Sr2FeOsO6 (Fm-3m) was studied in r²SCAN+U, where its calculated band gap E_g equals 0.65 eV.
Within DFT (r2SCAN), orthorhombic YAlGeO5 (Pbam) is found to have a calculated band gap E_g of 4.83 eV.
Experimentally, Cd(OH)2 (P-3m1) has a band gap of 4.45 eV (nanostructure, 40 nm, optical absorption). Within r²SCAN+rVV10, brucite-type Cd(OH)2 is found to have a calculated band gap E_g of 2.24 eV.
Within r²SCAN+rVV10, Ag2HgSiSe4 (I-42m) is found to have a calculated band gap E_g of 0.31 eV.
hexagonal CrNiP (chromium nickel phosphide) (P-62m) was studied in DFT (r2SCAN), where its calculated band gap E_g equals 0.00 eV.
Within r²SCAN+rVV10, orthorhombic Bi2TeS5 (Cmcm) is found to have a calculated band gap E_g of 0.42 eV.
Within DFT (r2SCAN), InNbF6 (R-3) is found to have a calculated band gap E_g of 3.07 eV.
In experiments on Tl2SnS3 (C2/m), the band gap is 1.44 eV (indirect). Within r²SCAN+rVV10, Tl2SnS3 (C2/m) is found to have a calculated band gap E_g of 1.07 eV.
Within DFT (r2SCAN), Ba2NdAlO5 (P21) (remark: 4f levels left out) is found to have a calculated band gap E_g of 4.46 eV.
Mg6CoO8 (Fm-3m) was studied in r²SCAN+U, where its calculated band gap E_g equals 2.23 eV.
Within DFT (r2SCAN), tetragonal CrN (chromium nitride) (I4_1md) is found to have a calculated band gap E_g of 0.00 eV.
monoclinic AgCuO2 (silver copper oxide) (C2/m) was studied in DFT (r2SCAN), where its calculated band gap E_g equals 0.00 eV.